DFT results

Formula	Symmetry	System	lab value	Theory	Remark	Result
mercuric chloride	P3m1, trigonal	-	HgCl2 (Pnma): optical gap 4.45 eV (300 K, optical absorption edge)	r²SCAN+rVV10	-	calculated band gap 2.47 eV
herzenbergite (tin monosulfide)	-	at a pressure of 4.5 GPa	SnS (Pnma) at ambient pressure: band gap 1.06 eV (single crystal, 300 K, indirect, XPS and IPES)	HSE06 hybrid DFT	-	calculated band gap 0.83 eV
CoPt2NiSi2	R3m, rhombohedral	-	-	SevenNet-0 (machine-learned potential)	doubtful: it relaxed to a cell whose proportions differ from the given one's by over 8%; without LO-TO splitting	highest zone-center phonon frequency 349 cm-1
RbK2NaBr4	P2/m, monoclinic	+1.5% (001) biaxial strain	-	DFT (PBEsol)	-	static dielectric constant 7.7
Na2CdGeSe2S2	C2, monoclinic	-	-	DFT (PBEsol)	-	density 4.222 g/cm³; mean distance to the nearest neighbour 2.498 Å; lattice constant a 9.538 Å; lattice constant b 7.501 Å; lattice constant c 6.570 Å; β of the conventional cell 130.7 °
Cd5Se3Te2	R3m, rhombohedral	-0.75% strain applied along the [0001] axis	-	DFT (PBEsol)	-	volume 30.4 Å³/atom
BaNiZnAs2	I-4m2	-	-	r2SCAN meta-GGA	-	density 6.438 g/cm³; mean distance to the nearest neighbour 2.643 Å; lattice constant a 4.089 Å; lattice constant c 12.69 Å; mean distance from the Ni site to its 4 nearest neighbours 2.450 Å
tetrafluoroethylene	P2_1/c, monoclinic	at a pressure of 3 GPa	-	r²SCAN+D3(BJ)	-	calculated band gap 5.75 eV
CdLa3O	Pm-3m, cubic	+2% strain along [110], no Poisson relaxation	-	HSE12s	without LO-TO splitting	highest zone-center phonon frequency 330 cm-1
TaNi2As2	P-3m1, trigonal	-	-	vdW-DF-cx	-	formation energy -0.19 eV/atom
anti-ReO3 copper nitride	-	(110) biaxial strain, ε_∥ = +2.4%, ε_⊥ = 0	-	r2SCAN meta-GGA	-	energy relative to the unstrained cell 13.00 meV/atom; mean in-plane stress, positive in tension 6.024 GPa
V2Pd3	I4/mmm, tetragonal	-	-	DFT (PBEsol)	-	elastic constant C33 323.0 GPa; elastic constant C44 117.8 GPa; Poisson's ratio (Hill average) 0.309; longitudinal speed of sound in a polycrystal 5.791 km/s; transverse speed of sound in a polycrystal 3.046 km/s; elastic Debye temperature 422.8 K
Cu2TlAlSe3S	P1, triclinic	-	-	HSEsol	-	volume 22.1 Å³/atom
Y4GaN5	Immm	-	-	AM05	-	calculated band gap 0.57 eV
Ru5NiAl6	P4/mmm, tetragonal	-	-	DFT-LDA	doubtful: it includes the strain energy of another functional's geometry	formation energy -0.64 eV/atom
SrPdZnGa	R3m, rhombohedral	-	-	PET-OMat-S (machine-learned potential)	-	lowest optical phonon at the zone centre (negative if imaginary) 69.86 cm⁻¹
Fe6Al3VSi2	Cmmm, orthorhombic	+1.6% strain applied along the [001] axis	-	HISS	-	calculated band gap 0.00 eV
WMo3S6Te2	P3m1, trigonal	-1.2% (0001) biaxial strain	-	rVV10	-	lowest optical phonon at the zone centre (negative if imaginary) 17.05 cm⁻¹
HfTaPdSi2	Cm	-	-	DFT-LDA	doubtful: it includes the strain energy of another functional's geometry	energy of mixing from Hf2PdSi2 and Ta2PdSi2 in the Immm structure -18.04 meV/atom
Na3VS3Se	R3m, rhombohedral	constrained to the Ag3VS3Se lattice	-	DSH	-	calculated smallest direct gap 4.976 eV
CoCuSn8	C222, orthorhombic	-	-	SevenNet-l3i5 (machine-learned potential)	-	shear modulus (Hill average) 9.80 GPa; Young's modulus (Hill average) 27.67 GPa; Poisson's ratio (Hill average) 0.412; longitudinal speed of sound in a polycrystal 2.958 km/s; transverse speed of sound in a polycrystal 1.143 km/s; elastic Debye temperature 134.3 K
CsHHfF6	P1, triclinic	-	-	HSE06 hybrid DFT	-	calculated smallest direct gap 9.036 eV; shear modulus (Hill average) 3.46 GPa; Young's modulus (Hill average) 8.30 GPa; Poisson's ratio (Hill average) 0.199; longitudinal speed of sound in a polycrystal 1.546 km/s; transverse speed of sound in a polycrystal 0.948 km/s
rhombohedral aluminum carbide	-	+3.38% shear deformation between [1-100] and [0001]	unstrained Al4C3 (R-3m): refractive index 2.7 (at 589 nm, single value)	DFT (PBEsol)	-	lowest optical phonon at the zone centre (negative if imaginary) 162.7 cm⁻¹; mean electronic relative permittivity 8.124; long-wavelength refractive index (mean over directions) 2.850
BeTe	P42/mnm	-	BeTe (F-43m): band gap 2.8 eV	r²SCAN+D3(BJ)-ATM	-	calculated band gap 2.26 eV